Within PET-OMat-S (machine-learned potential), TaW2Mo in Immm is found to have a volume of 16 Å³ per atom.
Within HSE, ReNi5 in Cmmm is found to have a volume of 11 Å³ per atom.
Within MS0, Al₅PAsSb₃ in Imm2 (pressure: 1 GPa) is found to have a volume of 26 Å³ per atom.
Within PET-OMat-S (machine-learned potential), Ta₃W₂Mo in P4/mmm is found to have a volume of 17 Å³ per atom.
Within TM, Co₂Fe₇ in P3̄1m (remark: doubtful: the cells may be in different spin or electronic states, so their differences needn't come from the stated change) is found to have a volume of 10 Å³ per atom.
Ba₂LaRuO₆ in R3̄ was studied in HSE (remark: not the ground state), where its volume equals 16 Å³ per atom. Experimentally, Ba2LaRuO6 (P-1) has a volume of 15.59 Å³/atom (diffraction).
CaC2-III in C2/m was studied in optB88-vdW, where its volume equals 16 Å³ per atom. Measurements on CaC2 (P-1) find a volume of 16.32 Å³/atom (diffraction).
Na2YBiSe4 in P2/m was studied in SOGGA11, where its volume equals 27 Å³ per atom.
Within GGA-PBEsol, Rb4SnGe3Sb2Bi2 in Cm is found to have a volume of 35 Å³ per atom.
Ge₄SSeTe₂ in R3m (biaxially strained by -0.5% in the (0001) plane) was studied in r²SCAN, where its volume equals 25 Å³ per atom.
CsLiSnBr5Cl in P1 was studied in r²SCAN, where its volume equals 37 Å³ per atom.
Within r²SCAN, GeCdZn5Se7 in R3m is found to have a volume of 25 Å³ per atom.
RbIF₆ in R3̄m was studied in optB88-vdW, where its volume equals 17 Å³ per atom.
MgPb₃SnS₅ in R3m (uniaxially strained by -3.6% along [0001]) was studied in r2SCAN+SOC, where its volume equals 24 Å³ per atom.
Within GFN1-xTB (tight binding), Ge₃C in P3̄m1 is found to have a volume of 19 Å³ per atom.
Within PET-MAD-S 1.6 (machine-learned potential), Lu₂SiO₅ in I4₁/amd is found to have a volume of 14 Å³ per atom. As measured, Lu2SiO5 (C2/c) has a volume of 12.84 Å³/atom (293 K, diffraction).
Within HSE, BaAuBSe3 in C2/m (at 6 GPa) is found to have a volume of 23 Å³ per atom.
Within OFR2, MoRhPt in I4mm is found to have a volume of 15 Å³ per atom.
Mg₂HgZn₂O₅ in R3m was studied in HSE, where its volume equals 13 Å³ per atom.
Ta₂Ru in P4/mmm was studied in PET-MAD-S 1.6 (machine-learned potential), where its volume equals 17 Å³ per atom.
Within PET-OMAD-S (machine-learned potential), InGeTe2 in R-3m (+3% biaxial strain in the (0001) plane) is found to have a volume of 28 Å³ per atom.
Within GGA-PBEsol, sphalerite-type CdSe (biaxially strained by -2% in the (110) plane) is found to have a volume of 28 Å³ per atom. Experiment gives unstrained CdSe (P63mc) a volume of 28.05 Å³/atom (diffraction).
BaAs2 in C2/c was studied in PET-OMat-S (machine-learned potential), where its volume equals 30 Å³ per atom. In the lab, BaAs2 (Pc) shows a volume of 28.99 Å³/atom (diffraction).
CdHg₂ZnS₃Se in Pm was studied in r²SCAN, where its volume equals 25 Å³ per atom.
LaMnAsO₆ in P312 was studied in PET-OMat-S (machine-learned potential), where its volume equals 13 Å³ per atom.
ordered Ca₀.₅Sr₀.₅Au₂ in C2/m was studied in HISS, where its volume equals 25 Å³ per atom.
PdSe₂ in Pa3̄ (biaxially strained by +0.75% in the (001) plane) was studied in r²SCAN, where its volume equals 20 Å³ per atom. In experiments on unstrained PdSe2 (Pbca), the volume is 21.20 Å³/atom (diffraction).
Fe₂P₂O₇ in C2/m was studied in r²SCAN, where its volume equals 11 Å³ per atom. In the lab, Fe2P2O7 (P21/c) shows a volume of 11.11 Å³/atom (298 K, diffraction).
HfPd in P4/nmm was studied in SOGGA, where its volume equals 18 Å³ per atom.
Within HSE, hexagonal PdTe is found to have a volume of 21 Å³ per atom. Measurements on it find a volume of 21.17 Å³/atom (diffraction).
Within r²SCAN, NaScTi₂O₆ in R3 is found to have a volume of 11 Å³ per atom.
SrLaTi₂O₆ in I4̄2m was studied in r2SCAN+rVV10, where its volume equals 12 Å³ per atom.